DFT-PBEsol gives RbMgRhCl₆ [P312, #149] an energy of formation of -1.43 eV per atom.

DFT (LDA) gives gallium(III) selenide (Ga₂Se₃) [Cm, #8] a calculated band gap of 0.53 eV. In the lab, Ga2Se3 (β, Cc) shows a band gap of 1.96 eV (300 K, indirect, electroabsorption).

HSE06+D3(BJ) predicts that HfV₂S₃Se₃ [P3m1, #156] (at the lattice parameters of HfSn₂S₃Se₃) has a net moment of 0.27 μB per atom.

DFT-r2SCAN gives ordered Cs₁.₅Rb₀.₅AuSb [Pm, #6] a hole mass (harmonic mean over directions) of 1.274 m_e.

DFT-PBEsol predicts that CGe5Si2 [Pmm2] has a lowest optical phonon at the zone centre (negative if imaginary) of 70.23 cm⁻¹.

DFT (LDA) gives HfNi₂B₂ [Fmmm, #69] a density of states within about 0.4 eV of the Fermi level of 0.543 states/eV per atom.

SOGGA predicts that KTlPb2Br6 [R3] has a hole mass (harmonic mean over directions) of 0.402 m_e, a shear modulus (Hill average) of 4.66 GPa, a Young's modulus (Hill average) of 12.99 GPa, an elastic constant C11 of 29.45 GPa and an elastic constant C12 of 20.72 GPa.

DFT-PBEsol predicts that magnesium oxide (MgO) [P3m1, #156] (remark: without LO-TO splitting) has a top optical phonon of 660 cm⁻¹. Measurements on MgO (rocksalt, Fm-3m) find a highest zone-centre phonon of 396 cm⁻¹ (single crystal, 300 K, infrared spectroscopic ellipsometry).

HISS gives Zr₃AuZn₂ [P4/mmm, #123] a calculated band gap of 0.00 eV.

DFT-r2SCAN gives VCo₂Zn [P4/mmm, #123] (shear strain of +1.5% between the [110] and [001] directions) (remark: without LO-TO splitting) a top optical phonon of 295 cm⁻¹.

DFT-r2SCAN gives CaNiGeSi₂ [I4mm, #107] a resistivity times mean free path, ρλ (along c) of 22.37 10⁻¹⁶ Ω m².

PET-MAD-S 1.6 (machine-learned potential) gives Sc₄Zn₃Si [R3̄m, #166] (remark: without LO-TO splitting) a top optical phonon of 302 cm⁻¹.